With PET-OMAD-S (machine-learned potential), we obtain for a (101)-oriented surface of Zr$_{2}$Ir [#140] (4.3 Å film) a γ$_{surf}$ of 1.77 J m⁻².
Calculations on LaRhGe$_{3}$ [#107] with DFT (r2SCAN) yield a mean atomic volume of 19.8 Å^3/atom.
With DFT-PBE, we obtain for the (110) surface of RuNiAl2 [P4/mmm] (6.3 Å film) a density of states within about 0.2 eV of the Fermi energy of 0.489 states/eV per atom.
Calculations on TiCo$_{2}$Al [#123] with PW91 yield a density of states within about 0.4 eV of the Fermi energy of 0.600 states/eV per atom, a spin polarisation near the Fermi level of 31.47 % and a highest spin moment of any atom of 0.501 μB. Experimentally, TiCo2Al (Fm-3m) has an ordered moment of 0.35 μB (for Co).
With PBE0, we obtain for HfZrTi2O8 [P-1] (remark: doubtful: it includes the strain energy of another functional's geometry) an excess enthalpy over a mechanical mixture of C2/m HfTi$_{3}$O$_{8}$ and C2/m HfZr$_{3}$O$_{8}$ of 9.122 meV atom⁻¹.
With DFT-PBE, we obtain for the (100) surface of FeB-type TiSi [Pnma] (9.8 Å film) a γ$_{surf}$ of 2.32 J m⁻².
With DFT-PBE, we obtain for a neutral missing Si atom (site 1 of 2) in Pd$_{2}$Si [#157] (27-atom cell, Si-rich) (remark: doubtful: it includes the strain energy of another functional's geometry) a formation energy E$_{f}$ of 2.19 eV.
Calculations on a neutral missing F atom (site 1 of 4) in BaCuF$_{4}$ [#36] (24-atom cell, from the pure elements) with DFT (r2SCAN) (remark: doubtful: it includes the strain energy of another functional's geometry) yield a formation energy E$_{f}$ of 3.25 eV.
With PET-MAD-S 1.6+D3(BJ) (machine-learned potential), we obtain for ZrCl$_{4}$ [#13] a mean atomic volume of 27.4 Å^3/atom. In the lab, it shows a volume of 27.82 Å³/atom (diffraction).
Calculations on a neutral missing Sn atom (site 5 of 5) in ordered Si$_{0.5}$Sn$_{0.5}$ [#8] (30-atom cell) with DFT-PBEsol yield a density of states within about 0.4 eV of the Fermi energy of 0.216 states/eV per atom.
With DFT (LDA), we obtain for Mg$_{6}$CdHgZn$_{4}$O$_{12}$ [#1] (remark: doubtful: the cell isn't fully relaxed) a directionally averaged hole effective mass (harmonic mean) of 0.921 m_0 and an excess enthalpy over a mechanical mixture of P1 Mg$_{3}$CdZn$_{2}$O$_{6}$ and P1 Mg$_{3}$HgZn$_{2}$O$_{6}$ of -0.241 meV atom⁻¹.
Calculations on the (001) surface of Mo2Fe [Fmmm] (19.3 Å film) with PW91 yield an electron work function of 4.59 eV.
Calculations on PbSnSe$_{2}$ [#166] with DFT (r2SCAN) yield a calculated E$_{gap}$ of 0.00 eV.
Calculations on a (001)-oriented surface of alpha-MoGe$_{2}$ (17.1 Å film) with SevenNet-l3i5 (machine-learned potential) yield a γ$_{surf}$ of 1.84 J m⁻².
Calculations on a slab model of the (111) surface of CoSi$_{2}$ (about 9 Å thick, with Ti for the outermost Si) with DFT-PBE yield a density of states within about 0.2 eV of the Fermi energy of 0.918 states/eV per atom.
Calculations on Na$_{4}$AgCl$_{3}$Br$_{2}$ [#71] with DFT (r2SCAN) (remark: doubtful: it includes the strain energy of another functional's geometry) yield a ΔH$_{f}$ of -1.72 eV/atom.
Calculations on a (010)-oriented surface of ordered In$_{0.5}$Sc$_{0.5}$N [#33] (10.6 Å film) with DFT-PBE yield a conduction band minimum below the vacuum level of 2.81 eV.
With PBE+D3(BJ), we obtain for a (110)-oriented surface of 3C-SiC [#216] (9.3 Å film, hydrogen-capped) a calculated direct band gap of 2.229 eV. In experiments on bulk SiC (3C, F-43m), the smallest direct gap is 6.0 eV (298 K).
Calculations on a (0001)-oriented surface of low quartz (SiO$_{2}$) (9.1 Å film) with DFT-PBE (remark: doubtful: it includes the strain energy of another functional's geometry) yield a γ$_{surf}$ of 2.29 J m⁻². As measured, SiO2 (quartz, P3121) has a mean surface energy of 0.78 J/m² (powder).
With DFT-PBE, we obtain for a neutral O interstitial defect in B1 InN (32-atom cell) a density of states within about 0.4 eV of the Fermi energy of 0.015 states/eV per atom.
Calculations on the (010) surface of In3GaP2As2 [Cm] (6.2 Å film) with MS2 yield a valence band maximum below the vacuum level of 5.24 eV.
Calculations on a (110)-oriented surface of B2 W$_{0.5}$Mo$_{0.5}$ (17.8 Å film) with r2SCAN+rVV10 (remark: doubtful: it includes the strain energy of another functional's geometry) yield a γ$_{surf}$ of 3.61 J m⁻².
With rigid-ion Morse (force field), we obtain for Al4GeO8 [C2/m] (remark: without LO-TO splitting) a highest optical phonon frequency at Γ of 954 cm^-1.
Calculations on a (11$\bar{2}$0)-oriented surface of NbSiC$_{2}$ [#160] (6.4 Å film) with DFT-PBEsol yield a ⟨d$_{NN}$⟩ of 1.887 angstrom, a slab thickness d between the centres of the outermost atoms of 4.835 angstrom and a closest atom–atom distance of 1.802 angstrom.